First-principles data

When InSb-I is calculated with CAM-B3LYP, the calculated widest gap near the Fermi level is 2.797 eV and the calculated gap between filled and empty levels is 2.797 eV. When it is measured, the band gap is 0.18 eV (cubic, 300 K).

We ran HSE06 on Sr2SbSnAs [P-1] and found that its calculated widest gap near the Fermi level is 0.654 eV and its calculated gap between filled and empty levels is 0.654 eV.

We ran SOGGA11 on MgHg3Te4 [I-42m] and found that its calculated widest gap near the Fermi level is 0.761 eV and its calculated gap between filled and empty levels is 0.761 eV.

We ran PBEsol on a neutral La interstitial in LaZr2NbO8 [I-4] (24-atom cell) and found that its calculated widest gap near the Fermi level is 1.877 eV and its calculated gap between filled and empty levels is 0.000 eV.

When a vanadium atom occupying a Mg lattice site in MgO [Fm-3m] (1 in 27) is calculated with LDA+U (remark: doubtful), the calculated widest gap near the Fermi level is 2.484 eV. In the lab, undoped MgO (Fm-3m) shows a band gap of 7.8 eV (direct).

We ran DD-r²SCANH on OsCd2C6N6 [P-31m] and found that its calculated widest gap near the Fermi level is 4.919 eV and its calculated gap between filled and empty levels is 4.919 eV.

When As substituting for S in Be2SSe [P-4m2] (12.5% As) is calculated with HSE06, the calculated widest gap near the Fermi level is 2.644 eV and the calculated gap between filled and empty levels is 0.000 eV.

When Ba2LaRuO6 [R-3] is calculated with HSEsol (remark: not the ground state; doubtful: a hybrid seldom loses a moment, so this one has probably kept a false state from its start), the calculated widest gap near the Fermi level is 2.023 eV, the calculated gap between filled and empty levels is 2.023 eV and the largest spin moment on one atom is 0.000 μB. In the lab, Ba2LaRuO6 (P-1) shows an ordered moment of 1.96 μB (powder, for Ru, neutron diffraction).